LaAg$_2$Al$_3$ (space group P6/mmm, #191), in the LaPd$_2$Al$_3$ lattice
functional: HSE12s
calculated energy band gap: 0.00 eV

CsMgI$_3$ (space group P6$_3$/mmc, #194)
functional: GGA-PBEsol
remark: without LO-TO splitting
maximum zone-center phonon frequency (no LO-TO splitting): 273 1/cm

Ga2SiTe (space group I-42d)
functional: PET-OMAD-S+D3(BJ) (machine-learned potential)
G$_H$: 28.21 GPa
VRH Young's modulus: 73.34 GPa
elastic stiffness coefficient c$_{11}$: 86.03 GPa
elastic stiffness coefficient c$_{12}$: 48.84 GPa
elastic stiffness coefficient c$_{13}$: 48.37 GPa
elastic stiffness coefficient c$_{33}$: 86.51 GPa

LuCoC$_2$ (space group Amm2, #38)
functional: HSE12
average volume per atom: 11.3 Å³ per atom

L12 NbRu3 (space group Pm-3m), +1% uniaxial strain along [001]
functional: SCAN
density of electronic states g(E) within roughly 0.2 eV on either side of the Fermi level: 1.009 states/eV per atom
average band velocity magnitude at E$_F$: 5.186 10⁵ m/s
strain energy per atom: 0.903 meV/atom
σ$_{uniaxial}$ (tensile > 0): 2.812 GPa

CuV$_2$O$_6$ (space group P$\bar{1}$, #2), +1% [001] uniaxial strain, lateral dimensions fixed
functional: HSE06
largest atomic spin magnetic moment: 0.771 Bohr magnetons
strain energy per atom: 0.499 meV/atom
σ$_{uniaxial}$ (tensile > 0): 1.235 GPa
observed: CuV2O6 (P-1): ordered moment = 0.72 μB (for Cu, assuming one of two possible magnetic structures, extrapolated to 0 K, by neutron diffraction, on a powder)

Sc$_3$Cu$_2$ (space group I4/mmm, #139), under an applied pressure of 4 GPa
functional: r²SCAN
unit-cell edge length a: 3.230 angstrom
unit-cell parameter c: 17.31 angstrom
ρ$_{calc}$: 4.819 g cm⁻³
average nearest-neighbor distance: 2.741 angstrom
mean first-shell distance ⟨R⟩ for the Sc site: 3.115 angstrom

SrCaNiGa (space group R3m, #160)
functional: SevenNet-l3i5 (machine-learned potential)
elastic stiffness coefficient c$_{44}$: 4.96 GPa
Poisson's ratio from the Hill-averaged bulk and shear moduli: 0.275
isotropic aggregate V$_P$: 2.506 km s⁻¹
transverse sound velocity v$_t$ of the polycrystalline aggregate: 1.395 km s⁻¹
Debye temperature derived from elastic moduli: 148.8 K

Ag2CdSiS2Te2 (space group Fmm2)
functional: PET-OMAD-S (machine-learned potential)
Debye temperature derived from elastic moduli: 188.8 K

Ti$_3$TaIr$_2$ (space group Cmmm, #65)
functional: LDA
formation energy from the elements: -0.68 eV per atom

CdInAlTe$_4$ (space group I$\bar{4}$, #82), in the ZnInAlTe$_4$ lattice
functional: HSE06
lowest zone-centre optic mode frequency (negative when imaginary): 50.90 1/cm

LaAg$_2$Al$_2$ (space group I4/mmm, #139), -1.5% isotropic strain within the (110) plane
functional: r²SCAN
strain perpendicular to the (110) plane: 1.746 %

alpha-ThSi2-type LaGe$_2$ (space group I4$_1$/amd, #141), uniaxial strain ε = +0.5% along [001]
functional: GGA-PBEsol
average volume per atom: 23.3 Å³ per atom

GaBiIn$_2$S$_6$ (space group Cm, #8)
functional: r2SCAN+rVV10
remark: doubtful: it includes the strain energy of another functional's geometry
mixing enthalpy with respect to Cmc21 BiInS$_3$ and Cmc21 GaInS$_3$: 82.42 meV/atom

Nb$_8$Au (space group I4/mmm, #139)
functional: PET-OMat-S (machine-learned potential)
formation energy from the elements: -0.05 eV per atom

BaEu$_4$Li (space group P4/mmm, #123)
functional: r²SCAN
transverse sound velocity v$_t$ of the polycrystalline aggregate: 1.255 km s⁻¹
Debye temperature derived from elastic moduli: 118.3 K